Calculated properties

1. tetragonal WSi2 [I4/mmm], -2.4% biaxial strain in the (001) plane, other dimensions held: GGA-PBE (remark: without LO-TO splitting) ω_max(Γ) 444 cm^-1 [observed: WSi2 (I4/mmm): highest zone-centre phonon 450 cm⁻¹ (film, Raman scattering)]